Computed values

crystal  symmetry  system  theory  remark  result  measured
B2 ScRh  -  -  DFT-PBEsol  -  lattice parameter along the a axis 3.186 Å  a = 3.206 Å (experimental lattice constant quoted from earlier work)
OsAl  Pm-3m  -  DFT-PBEsol  -  lattice parameter along the a axis 2.993 Å  a = 3.001 Å (B2)
wurtzite AlN with Sc on 37.5% of the cation sites  -  stress-free, one quasi-random Al30Sc18N48 cell  DFT (LDA)  -  unit-cell edge length a 3.268 Å; c-axis lattice parameter 4.907 Å  -
zinc blende AlN with Zr on 18.8% of the cation sites and compensating vacancies on 6.25% of the cation sites  -  stress-free, one quasi-random Al36Zr9N48 cell  r2SCAN+rVV10  not checked against measurements  unit-cell edge length a 4.472 Å  -
AuCu3-type YIn3  Pm-3m  -  RPBE  -  lattice parameter along the a axis 4.7098 Å  a = 4.594 Å (300 K, X-ray diffraction)
layered hexagonal (held flat) ZnO  -  clamped to the wurtzite phase's (0001) plane at -1% biaxial strain  DFT-r2SCAN  not checked against measurements  unit-cell edge length a 3.203 Å; c-axis lattice parameter 4.968 Å  -
zinc blende AlN with Sc on 41.7% of the cation sites  -  stress-free, one quasi-random Al28Sc20N48 cell  r2SCAN+rVV10  -  unit-cell edge length a 4.572 Å  -
nonpolar layered hexagonal AlN in which the layers are held flat, calcium substitutes for 18.8% of the cations and 6.25% of the nitrogen sites are left empty to compensate  -  zero external stress, random alloy modelled by one Al39Ca9N45 SQS  DFT-r2SCAN  not checked against measurements  unit-cell edge length a 3.386 Å; c-axis lattice parameter 4.389 Å  -
perovskite KNbO3  -  (001) film at +3% biaxial strain, space group Amm2, pseudocubic axes a ≤ b  DFT (LDA)  not checked against measurements  unit-cell edge length a 4.083 Å; lattice parameter b 4.083 Å; c-axis lattice constant 3.885 Å; cell volume per formula unit 64.76 Å³; mean octahedron–anion–octahedron bond angle 169.8 °  -
Sr-doped polar orthorhombic HfO2 (Pca2₁) with Sr on 3.12% of cation sites and charge-compensating vacancies on 1.56% of O sites  -  (001) film, ε_xx = ε_yy = 0%, single SQS cell (Hf31SrO63)  r2SCAN+rVV10  not checked against measurements  unit-cell edge length a 5.243 Å; lattice constant b 5.022 Å; c-axis lattice parameter 5.067 Å  -
La-substituted wurtzite Al0.83Sc0.17N (8.33% cation-site substitution)  -  zero external stress, random alloy modelled by one Al36Sc8La4N48 SQS  DFT-HSE06  not checked against measurements  unit-cell edge length a 3.259 Å; c-axis lattice parameter 5.085 Å  -
zinc blende GaN with Ca on 8.33% of the cation sites and Hf on 8.33% of the cation sites  -  stress-free, one quasi-random Ga40Ca4Hf4N48 cell  r2SCAN+rVV10  not checked against measurements  unit-cell edge length a 4.586 Å  -
a (110) superlattice of perovskite SrTiO3 and LaAlO3  -  1 and 1 cation planes in turn, stress-free, space group Pmma, pseudocubic axes a ≤ b  DFT-PBEsol  not checked against measurements; its symmetry isn't settled  unit-cell edge length a 3.832 Å; lattice parameter b 3.832 Å; c-axis lattice constant 3.843 Å; cell volume per formula unit 56.44 Å³; mean octahedron–anion–octahedron bond angle 168.2 °  -
D022 Al3Nb  I4/mmm  D022 structure  RPBE  -  lattice parameter along the a axis 3.8758 Å; c-axis lattice parameter 8.6829 Å  a = 3.841, c = 8.641 Å
Ba-doped polar orthorhombic Hf0.5Zr0.5O2 (Pca2₁) with Ba on 3.12% of cation sites and charge-compensating vacancies on 1.56% of O sites  -  (111) film, ε_xx = ε_yy = +3%, single SQS cell (Zr16Hf15BaO63)  DFT (LDA)  not checked against measurements  unit-cell edge length a 5.278 Å; lattice constant b 5.066 Å; c-axis lattice parameter 5.087 Å  -
ZB GaN containing 8.33% calcium and 8.33% silicon (cation basis)  -  zero external stress, random alloy modelled by one Ga40Ca4Si4N48 SQS  r2SCAN+rVV10  not checked against measurements  unit-cell edge length a 4.519 Å  -
Y-doped zinc-blende AlN (41.7% of cations replaced)  -  zero external stress, random alloy modelled by one Al28Y20N48 SQS  DFT (LDA)  not checked against measurements  unit-cell edge length a 4.675 Å  -
polar Pca2₁ phase of ZrO2 with 6.25 cat.% Y and 6.25 cat.% Nb  -  (001) film, ε_xx = ε_yy = 0%, single SQS cell (Zr28Y2Nb2O64)  DFT-PBEsol  not checked against measurements  unit-cell edge length a 5.262 Å; lattice constant b 5.059 Å; c-axis lattice parameter 5.079 Å  -
bulk bcc W  -  unstressed  r2SCAN+rVV10  not checked against measurements  lattice constant a 3.153 Å  -
layered hexagonal phase of Al0.75Sc0.25N with a boron cation fraction of 8.33%, constrained to stay flat  -  wz (0001) in-plane lattice, ε_∥ = +3%, 1 SQS, Al32Sc12B4N48  DFT (LDA)  not checked against measurements  unit-cell edge length a 3.282 Å; c-axis lattice parameter 4.336 Å  -
perovskite SrTiO3 with 1 Zr for Ti in 4 formula units  -  (001) film clamped to the lattice of SrMoO3, space group P1, pseudocubic axes a ≤ b  DFT-PBEsol  not checked against measurements; for one orientation of the dopants  unit-cell edge length a 3.951 Å; lattice parameter b 3.951 Å; c-axis lattice constant 3.964 Å; cell volume per formula unit 61.88 Å³; mean octahedron–anion–octahedron bond angle 165.2 °; maximum lattice angle deviation from 90° 0.1 °  -
antiperovskite La3PbC  -  -  DFT-r2SCAN  -  lattice parameter along the a axis 5.241 Å  -
perovskite modification of SrTiO3  -  epitaxial (001) film, -2% in-plane biaxial strain, I4cm symmetry, axes a_pc ≤ b_pc  DFT (LDA)  not checked against measurements  unit-cell edge length a 3.777 Å; lattice parameter b 3.777 Å; c-axis lattice constant 3.936 Å; cell volume per formula unit 56.14 Å³; mean octahedron–anion–octahedron bond angle 168.5 °  -
polar orthorhombic (Pca21) ZrO2 with Ce on 12.5% of the cation sites  -  (001) film at 0% biaxial strain, one quasi-random Zr28Ce4O64 cell  DFT-PBEsol  not checked against measurements  unit-cell edge length a 5.290 Å; lattice constant b 5.102 Å; c-axis lattice parameter 5.129 Å  -
B-substituted wurtzite GaN (6.25% cation-site substitution)  -  zero external stress, random alloy modelled by one Ga45B3N48 SQS  DFT (LDA)  not checked against measurements  unit-cell edge length a 3.113 Å; c-axis lattice parameter 5.080 Å  -
rock salt GaN with Zn on 16.7% of the cation sites and Hf on 16.7% of the cation sites  -  stress-free, one quasi-random Ga32Zn8Hf8N48 cell  r2SCAN+rVV10  not checked against measurements  unit-cell edge length a 4.303 Å  -
anatase TiO2 co-doped with 4 Ga and 4 Sb on Ti sites per 8 formula units  -  most stable configuration found, cell and ions fully relaxed, P2/c symmetry, ideal anatase axes (a ≤ b)  r2SCAN+rVV10  not checked against measurements  unit-cell edge length a 3.881 Å; lattice parameter b 3.881 Å; c-axis lattice constant 9.567 Å; cell volume per formula unit 36.02 Å³; maximum lattice angle deviation from 90° 0.1 °  -
rutile TiO2 supercell (8 formula units) with 1 In and 1 Sb substituting for Ti atoms  -  lowest in energy of the arrangements tried, relaxed to σ_ij = 0, Cm space group, indexed on the ideal rutile cell with a ≤ b  DFT (LDA)  not checked against measurements  unit-cell edge length a 4.610 Å; lattice parameter b 4.610 Å; c-axis lattice constant 2.988 Å; cell volume per formula unit 31.75 Å³; maximum lattice angle deviation from 90° 0.1 °  -
layered hexagonal phase of AlN with a gadolinium cation fraction of 16.7%, constrained to stay flat  -  wz (0001) in-plane lattice, ε_∥ = 0%, 1 SQS, Al40Gd8N48  DFT-PBEsol  not checked against measurements  unit-cell edge length a 3.234 Å; c-axis lattice parameter 4.714 Å  -
HfO2:Ti (Pca2₁, Ti on 6.25% of cation sites)  -  zero external stress, random alloy modelled by one Hf30Ti2O64 SQS  DFT-HSE06  not checked against measurements  unit-cell edge length a 5.246 Å; lattice constant b 5.015 Å; c-axis lattice parameter 5.049 Å  -
cubic rocksalt (B1) GaN with zinc and zirconium substituting 4.17% and 4.17% of the cations, respectively  -  zero external stress, random alloy modelled by one Ga44Zn2Zr2N48 SQS  DFT-r2SCAN  not checked against measurements  unit-cell edge length a 4.246 Å  -
wurtzite AlN with 4.17% Sr and 4.17% Ti on the cation sublattice  -  zero external stress, random alloy modelled by one Al44Sr2Ti2N48 SQS  r2SCAN+rVV10  not checked against measurements  unit-cell edge length a 3.149 Å; c-axis lattice parameter 5.015 Å  -